DFT results

crystal	space group	case	observed	method	remark	result
O4 Sc1 Ta1	Pnc2, No. 30	-0.8% axial strain in the [001] direction	-	r²SCAN	-	volume per atom 11.6 Å3/atom
quartz-type BAsO4	P3121, No. 152	-	density = 4.004 g/cm³ (high-pressure trigonal, quartz type, calculated from X-ray cell), a = 4.562, c = 10.33 Å (quartz type)	r²SCAN	-	ρ 3.984 g/cc; average nearest-neighbor distance 1.508 Å; lattice parameter along the a axis 4.563 Å; cell length c 10.38 Å; average of the 4 shortest interatomic distances from the As site 1.690 Å
HfTi3N4	Cmmm	-	-	GGA-PBE	doubtful: it includes the strain energy of another functional's geometry	formation enthalpy -1.91 eV atom⁻¹
Zr3TiS8	I-42m	-	-	GGA-PBEsol	-	calculated direct band gap 0.706 eV
Al1 Mn1	Pm-3m, No. 221	+1.5% shear deformation between [110] and [001]	-	r²SCAN	doubtful	elastic strain energy 1.252 meV atom⁻¹; τ 1.831 GPa
Au5 Rb1	P6/mmm, No. 191	-	-	GGA-PBEsol	-	Fermi-level density of states 0.224 states/eV per atom
K2HgBiF6	Fm-3m	-	-	revTPSS	-	Fermi-level density of states 0.320 states/eV per atom
Bi5 Sb3	R3m, No. 160	P = 4.5 GPa	-	LDA	-	calculated electronic band gap 0.00 eV
tetragonal PbTiO3	P4mm, No. 99	(001) plane strained biaxially by +1%	unstrained PbTiO3 (P4mm): electronic permittivity = 6.25, refractive index = 2.668 (ceramic, at 633 nm)	r²SCAN	-	frequency of the lowest Γ-point optical mode (negative values denote imaginary frequencies) 95.84 cm^-1; direction-averaged optical dielectric constant 6.074; n_∞ (orientational average) 2.464
Al7 Cu3 Ni2 Ru2	P4mm, No. 99	-	-	GGA-PBE	-	volume per atom 13.1 Å3/atom
Al1 N2 Sc1	R-3m, No. 166	(11-20) plane strained biaxially by +1%	-	GGA-PBE	-	volume per atom 10.2 Å3/atom
Mg1 O4 Zn3	I-42m, No. 121	-	-	GGA-PBEsol	without LO-TO splitting	ω_max(Γ) 540 cm^-1
Tl1 Zr1	P4/nmm, No. 129	in the unit cell of ZrAg	-	rev-vdW-DF2	-	electronic density of states near the Fermi level (within about 0.2 eV) 1.075 states/eV per atom; average band velocity magnitude at E_F 3.115 10⁵ m/s
Ge5Sn7	P3m1	-	-	PW91	-	formation enthalpy 0.08 eV atom⁻¹
Ge1 Hf1 Si7 Ti7	Pm, No. 6	(001) plane strained biaxially by +3%	-	PET-OMat-S (machine-learned potential)	-	volume per atom 16.1 Å3/atom
B2 Co5 Cr1 Mg2	P4/mbm, No. 127	-	-	GGA-PBE	-	lattice parameter along the a axis 8.784 Å; cell length c 2.759 Å
S1 Se1 Sn1	Cm, No. 8	(001) plane strained biaxially by -1.6%	S1 Se1 Sn1 (alloy, P-3m1): band gap = 1.59 eV (nanostructure, diffuse reflectance)	HSE06@PBE	-	calculated electronic band gap 1.38 eV
MoO2Br2	-	sheet, -0.5% biaxial strain in its plane	-	rSCAN	-	ionization potential (IP) 7.32 eV
Ge2 S1 Se3	C2, No. 5	-	-	r²SCAN	doubtful: it includes the strain energy of another functional's geometry	formation enthalpy -0.33 eV atom⁻¹
S4 Se1 Zn5	R3m, No. 160	-	-	Stillinger-Weber (force field)	-	Voigt–Reuss–Hill shear modulus 27.10 GPa; aggregate Young's modulus Y (VRH) 73.30 GPa; elastic tensor component C11 117.8 GPa; elastic tensor component C12 63.85 GPa; elastic tensor component C13 63.39 GPa; elastic tensor component C33 130.0 GPa
Cu1 Mn1 Pd2	Fm-3m, No. 225	-	-	GGA-PBEsol	-	ρ 10.11 g/cc; average nearest-neighbor distance 2.604 Å; lattice parameter along the a axis 6.015 Å; average of the 8 shortest interatomic distances from the Cu site 2.604 Å
I2 Li4 Se2 Sr1	P4/mmm, No. 123	-	-	GGA-PBEsol	without LO-TO splitting	ω_max(Γ) 412 cm^-1
Ga2 In1 O6 Sc1	R3, No. 146	-	-	MACE-MPA-0 (machine-learned potential)	-	elastic tensor component C44 68.77 GPa; VRH Poisson's ratio 0.316; longitudinal acoustic velocity (polycrystalline average) 6.891 km s⁻¹; transverse elastic wave velocity in the polycrystal 3.576 km s⁻¹; θ_D from elastic constants 531.5 K
Bi2ScAlO6	P4/mmm	-	-	GGA-PBEsol	-	Voigt–Reuss–Hill shear modulus 97.92 GPa; aggregate Young's modulus Y (VRH) 249.0 GPa; elastic tensor component C11 317.5 GPa; elastic tensor component C12 131.5 GPa; elastic tensor component C13 102.1 GPa